DFT results

thorium uranium osmium boride (ThUOs2B6) (P-6m2) | DFT-PBE | net spin moment 0.00 Bohr magnetons per atom
scandium vanadium gallium carbide (Sc2VGaC2) (P-6m2) | DFT (r2SCAN) | net spin moment 0.00 Bohr magnetons per atom
A-type La2O3 | r2SCAN+U | net spin moment 0.00 Bohr magnetons per atom
bismuth hafnium tantalum oxide (BiHfTaO6) (Pc) | DFT (r2SCAN) | net spin moment 0.00 Bohr magnetons per atom
Na2CdO2 (Pccn) | DFT (r2SCAN) | net spin moment 0.00 Bohr magnetons per atom
intermetallic TaAuZn (P63/mmc) | DFT (r2SCAN) | net spin moment 0.00 Bohr magnetons per atom
K2Ni3F9 (P-3m1) | DFT (r2SCAN) | net spin moment 0.00 Bohr magnetons per atom
stranskiite (CuZn2(AsO4)2) | DFT (r2SCAN) | net spin moment 0.00 Bohr magnetons per atom
Ca3O(CN2)2 (P-3m1) | DFT (r2SCAN) | net spin moment 0.00 Bohr magnetons per atom
europium magnesium fluoride (Eu2MgF6) (I4/mmm) | DFT (r2SCAN) (remark: the magnetic order is undecided) | net spin moment 1.56 Bohr magnetons per atom
B2AsP (I-42d) | DFT (r2SCAN) | net spin moment 0.00 Bohr magnetons per atom
hexagonal RbNiF3 (P63/mmc) | r2SCAN+U | net spin moment 0.13 Bohr magnetons per atom; vs measured: net moment = 0.151 μB/atom (at 4.2 K, from the saturation magnetisation, on a single crystal)
intermetallic LuTiSn (I4/mmm) | DFT (r2SCAN) | net spin moment 0.60 Bohr magnetons per atom
lithium bismuth telluride (LiBiTe2) (R-3m) | r2SCAN+rVV10 | net spin moment 0.00 Bohr magnetons per atom
La2ZrS5 (C2/c) | DFT (r2SCAN) | net spin moment 0.00 Bohr magnetons per atom
sodium manganese tin sulfide (Na2MnSnS4) (P2/m) | DFT-PBE | net spin moment 0.00 Bohr magnetons per atom